Compound; Symmetry; Functional; Result; experimental value
C40 NbSi₂; P6₂22, No. 180; isotropic Eliashberg theory in PBEsol; isotropic Eliashberg T_c 0.2 K; superconducting temperature 0.13 K
NbMnCu₆Se₈; F4̄3m, No. 216; DFT (r2SCAN); "maximum local magnetic moment 2.91 μ_B; saturation magnetization 0.00 T; magnetic energy difference ΔE = E_other − E_FM (lowest-energy other order) -29 meV per magnetic atom"; -
Ga2BiAs; I-42d; HSE06+D3; computed energy gap 0.15 eV; -
Ga₃PSe₃; R3m, No. 160; r²SCAN+rVV10; computed energy gap 1.44 eV; -